| Formula | Symmetry | System | Method | Atomic volume [Å^3/atom] | measured |
|---|---|---|---|---|---|
| Au2BaSnSr | Cm | - | DFT (r2SCAN) | 29 | - |
| CdHgSe6Zn4 | P3m1 | - | DFT (LDA) | 24 | - |
| TaU2 | P6/mmm | - | DFT-PBEsol | 19 | - |
| ordered Al3Te3.5Se0.5 | Pm | at 1.5 GPa | rev-vdW-DF2 | 25 | - |
| Co2Fe2Pt3 | C2/m | - | DFT (r2SCAN) | 13 | - |
| Mn3Ta5 | P4/mmm | - | MACE-MPA-0 (machine-learned potential) | 15 | - |
| ε-InSe | P-6m2 | +2.4% uniaxial strain along [11-20] | HSE06+D3 | 30 | - |
| C11H17NO3 | P1 | at 4 GPa | PET-MAD-S 1.6+D3(BJ) (machine-learned potential) | 7 | C11H17NO3 (P1) at ambient pressure: volume = 8.79 Å³/atom (150 K, diffraction) |
| AgBi2Cu2La | P-3m1 | - | MACE-MPA-0 (machine-learned potential) | 23 | - |
| NaLiCoS2 | Cm | - | PET-OMat-S (machine-learned potential) | 18 | - |
| CsCdCoH6 | P312 | - | DFT-PBEsol | 13 | - |
| omega-phase titanium | - | -0.5% uniaxial strain along [0001] | TPSS | 17 | unstrained Ti (P63/mmc): volume = 17.66 Å³/atom (diffraction) |
| Bi3Sb2Te2 | C2/m | - | DFT-PBEsol | 34 | - |
| Bi2FeNb6 | P-62m | - | DFT (r2SCAN) | 19 | - |
| ordered W1.5Mo0.5CuAl5 | P4/mmm | -0.5% biaxial strain in the (001) plane | EAM (force field) | 16 | - |
| Ca2S6Sc3 | C2/m | - | hybrid DFT (HSE06) | 21 | - |
| Mg5HgS4Te2 | P3m1 | - | DFT-PBEsol | 26 | - |
| Mg2SiSe4 | Fd-3m | - | DFT (LDA) | 22 | - |
| AgC2GeMo4 | P-6m2 | - | rev-vdW-DF2 | 14 | - |
| YSe2 | P4/nmm | - | DFT (r2SCAN) | 23 | - |
| Si6V2W | C222 | -1% uniaxial strain along [001] | hybrid DFT (HSE06) | 13 | - |
| GeSi6C6Sn | R3m | - | SevenNet-0 (machine-learned potential) | 13 | - |
| ordered Sr0.5Ca0.5N2 | C2 | at 6 GPa | DFT (r2SCAN) | 13 | - |
| ordered Hf3Al0.5Ga0.5 | P-6m2 | - | DFT (r2SCAN) | 20 | - |
| chlorotrifluoromethane | Cmc2_1 | at 2 GPa | MACE-MPA-0+D3(BJ) (machine-learned potential) | 14 | - |
| Al2CuIr | Cmme | - | HSEsol+SOC | 13 | - |
| Al5CoIr4 | P4/mmm | -1.2% biaxial strain in the (001) plane | DFT-PBEsol | 13 | - |
| AlCl7Se | P1 | - | PET-MAD-S 1.6+D3(BJ) (machine-learned potential) | 27 | volume = 28.02 Å³/atom (diffraction) |
| AsLiNa2Se4 | I-4 | - | DFT-PBEsol | 25 | - |
| ScNbZr2Ti4As4 | Amm2 | - | DFT (r2SCAN) | 17 | - |
| β-HgS | F-43m | +0.75% biaxial strain in the (001) plane | DFT (r2SCAN) | 26 | unstrained HgS (F-43m): volume = 25.05 Å³/atom (diffraction) |
| Ca4Se3 | R-3m | - | DFT (r2SCAN) | 29 | - |